Calculated properties

Crystal  Space group  System  lab value  Method  Result
Sb<sub>2</sub>Se<sub>3</sub>  Pnma, no. 62  -  volume = 26.92 Å³/atom (diffraction)  PET-MAD-S 1.6+D3(BJ) (machine-learned potential)  average volume per atom 27.9 Å3/atom
Hg<sub>2</sub>Cd<sub>2</sub>SeTe<sub>3</sub>  R3m, no. 160  under biaxial strain of +1.5% in the (0001) plane  -  PET-MAD-S 1.6+D3(BJ) (machine-learned potential)  elastic strain energy 3.215 meV per atom; average of the two in-plane principal stresses (tension taken as positive) 1.012 GPa